DFT results

Experiment gives Ca5B3O9F (Cm) at ambient pressure a volume of 12.59 Å³/atom (diffraction). DFT-PBEsol gives Ca5B3O9F [#8] (pressure: 4 GPa) a V/N of 12 Å³ per atom.

HSE12s gives CoNiAs [#189] (remark: doubtful: the run may have ended in a false, metastable or unconverged electronic or spin state) a V/N of 12 Å³ per atom.

DFT (LDA) predicts that Y2Ir2Ag [#71] has a V/N of 20 Å³ per atom.

DFT (LDA) gives Sc2SnSe4 [C2/m] a V/N of 25 Å³ per atom.

DFT-PBEsol predicts that BaMoF6 [R-3m] has a V/N of 15 Å³ per atom.

r2SCAN+D3(BJ) gives SbN2Se2 [#12] a V/N of 25 Å³ per atom.

Experimentally, YGa (Cmcm) has a volume of 23.79 Å³/atom (diffraction). PET-OMat-S (machine-learned potential) gives YGa [#63] a V/N of 24 Å³ per atom.

r2SCAN+D3(BJ)-ATM predicts that YScGe2O7 [#5] has a V/N of 13 Å³ per atom.

MS1 gives AuCu4Sn [#216] a V/N of 14 Å³ per atom.

MACE-MPA-0 (machine-learned potential) gives Pb2AlTaO6 [#148] a V/N of 13 Å³ per atom.

r2SCAN+rVV10 predicts that W2SeS2Te [#8] has a V/N of 21 Å³ per atom.

SevenNet-0 (machine-learned potential) predicts that Rb2NaAlH6 [#225] has a V/N of 15 Å³ per atom.

MACE-MPA-0 (machine-learned potential) gives BeZn3Te4 [P-43m] (+3% biaxial strain in the (001) plane) a V/N of 29 Å³ per atom.

DFT-PBEsol predicts that KRbLaBiSe4 [#10] has a V/N of 32 Å³ per atom.

DFT-PBEsol gives calcium dioxide [#71] ((100) biaxial strain, ε = -1.5%) a V/N of 12 Å³ per atom.

DFT-PBEsol predicts that strontium disulfide [#71] has a V/N of 26 Å³ per atom.

As measured, unstrained AgNCO (P21/m) has a volume of 14.89 Å³/atom (diffraction). rVV10 predicts that AgNCO [#11] (under uniaxial strain of -1.5% in the [100] direction) has a V/N of 15 Å³ per atom.

DFT-HSE06 predicts that SnTe3 [P4/mmm] has a V/N of 32 Å³ per atom.

r2SCAN+D3(BJ) gives Mg2SnS3O [#8] a V/N of 21 Å³ per atom.

vdW-DF2 gives Mg5CdTeS2Se3 [#25] a V/N of 23 Å³ per atom.

SevenNet-l3i5 (machine-learned potential) predicts that Mo2TiSi3 [#38] has a V/N of 14 Å³ per atom.

r2SCAN+rVV10 predicts that CdY2PbO6 [#146] has a V/N of 14 Å³ per atom.

DFT-r2SCAN predicts that K2PbSSe [P21/m] has a V/N of 37 Å³ per atom.

optB86b-vdW predicts that WCuPtNi [#119] has a V/N of 13 Å³ per atom.

SCAN+rVV10 gives ordered Ag2Te0.5Se0.5 [#99] a V/N of 25 Å³ per atom.

rigid-ion Morse (force field) predicts that MgZn5O6 [#164] (under uniaxial strain of +1% in the [0001] direction) has a V/N of 9 Å³ per atom.

DFT-r2SCAN gives La2CuO2 [I4/mmm] a V/N of 21 Å³ per atom.

BEEF-vdW predicts that Ta2W3CN4 [#187] has a V/N of 11 Å³ per atom.

DFT-PBEsol predicts that RbScTe2 [#194] has a V/N of 33 Å³ per atom.

DFT-r2SCAN gives Cd3TeS2 [#5] a V/N of 25 Å³ per atom.

SCAN0 gives CsNaLiTaS4 [#82] (pressure: 1 GPa) a V/N of 26 Å³ per atom.

DFT-r2SCAN gives TaVCN [#164] a V/N of 10 Å³ per atom.